DFT results

In$_4$SiO$_8$ [C2/m, no. 12] by HSE06 => computed energy band gap 2.79 eV
Pb$_3$Mg$_2$S$_3$Se$_2$ [R-3m, no. 166] by PBEsol => formation enthalpy -0.83 eV per atom
C$_2$H$_5$Cl [P2$_1$/c, no. 14], at 1 GPa by r²SCAN+D3(BJ) => lattice parameter a 5.104 angstrom, cell length b 9.365 angstrom, lattice constant c 7.416 angstrom, mass density 1.440 g/cc, average distance from each atom to its closest neighbor 1.178 angstrom, shortest H–neighbor distance in the first coordination shell 1.085 angstrom [lab value: C2H5Cl (P21/c): a = 5.282, b = 9.815 Å (single crystal, 100 K, single-crystal X-ray diffraction, on the paper's own axes)]
NaBrF$_2$ [R-3m, no. 166], (0001) in-plane biaxial strain of -1.2% by PET-OMat-S (machine-learned potential) => volume per atom 18.8 A^3/atom